Computed values

Task: estimate the RS-DDH result for a neutral oxygen vacancy defect (5-fold site) in MgSnO2 (magnesium tin oxide) (space group Aem2) (32-atom simulation cell).
Answer: theoretical largest energy gap near the Fermi level 1.496 eV and theoretical E_gap (HOMO-LUMO) 1.496 eV

Task: estimate the HSE06 result for hydrogen at the fluorine position (7-fold site) in SrAg6F8 (strontium silver fluoride) (space group R-3) (1-in-16 replacement).
Answer: theoretical largest energy gap near the Fermi level 2.789 eV and theoretical E_gap (HOMO-LUMO) 2.789 eV

Task: estimate the sX-LDA result for a neutral astatine vacancy defect in AtCa2Sb (space group R-3m) (28-atom simulation cell).
Answer: theoretical largest energy gap near the Fermi level 0.552 eV, theoretical E_gap (HOMO-LUMO) 0.186 eV, total spin magnetic moment of the cell 1 μB and largest atomic spin magnetic moment 0.010 μB

Q: What does HSE06 give for Al4As3B2Sb3 (space group Cm)?
A: The theoretical largest energy gap near the Fermi level is 0.937 eV and the theoretical E_gap (HOMO-LUMO) is 0.937 eV.

Q: What does AM05 give for antimony at the bismuth position in LaTl2BiSe4 (lanthanum thallium bismuth selenide) (space group P2/m) (1-in-4 replacement)?
A: The theoretical largest energy gap near the Fermi level is 0.422 eV and the theoretical E_gap (HOMO-LUMO) is 0.422 eV.

Q: What does optB88-vdW give for Ba5Sb4 (barium antimonide) (space group P2_1/c)?
A: The theoretical largest energy gap near the Fermi level is 0.237 eV and the theoretical E_gap (HOMO-LUMO) is 0.237 eV.

Task: estimate the DSH result for PbCd3S4 (lead cadmium sulfide) (space group Pm).
Answer: theoretical largest energy gap near the Fermi level 2.027 eV and theoretical E_gap (HOMO-LUMO) 2.027 eV

Task: estimate the r2SCAN+D3(BJ) result for a neutral antimony vacancy defect (next to 5 S and 1 Se) in S3Sb4Se3 (space group P2_1/m) (40-atom simulation cell).
Answer: theoretical largest energy gap near the Fermi level 0.597 eV and theoretical E_gap (HOMO-LUMO) 0.000 eV
As measured, S3Sb4Se3 (alloy, Pnma) has a band gap of 1.33 eV (nanostructure, optical absorption).

Q: What does HSE06 give for tellurium at the chlorine position (site 2 of 3) in Na4AgCl5 (sodium silver chloride) (space group C2/m) (1-in-15 replacement)?
A: The theoretical largest energy gap near the Fermi level is 1.921 eV, the theoretical E_gap (HOMO-LUMO) is 1.294 eV, the total spin magnetic moment of the cell is 1 μB and the largest atomic spin magnetic moment is 0.572 μB.

Task: estimate the r2SCANh result for beta-indium monoselenide (space group P6_3/mmc).
Answer: theoretical largest energy gap near the Fermi level 1.377 eV and theoretical E_gap (HOMO-LUMO) 1.377 eV
In experiments on it, the band gap is 1.34 eV (single crystal, 17 K, optical absorption edge).

Q: What does AK13 give for double perovskite Ba2MgO6U?
A: The theoretical largest energy gap near the Fermi level is 2.125 eV and the theoretical E_gap (HOMO-LUMO) is 2.125 eV.

Task: estimate the HSE06 result for a neutral bromine vacancy defect (4-fold site) in Na2CdBr4 (sodium cadmium bromide) (space group Cmmm) (28-atom simulation cell).
Answer: theoretical largest energy gap near the Fermi level 3.349 eV and theoretical E_gap (HOMO-LUMO) 0.000 eV